Au₂AlSn (P6̄m2), under uniaxial strain of -1.5% in the [0001] direction | PET-OMat-S (machine-learned potential) | atomic volume 21 Å^3/atom
2H-germanium | PBE+D3(BJ) | atomic volume 23 Å^3/atom; vs observed: Ge (Fd-3m): volume = 22.63 Å³/atom (diffraction)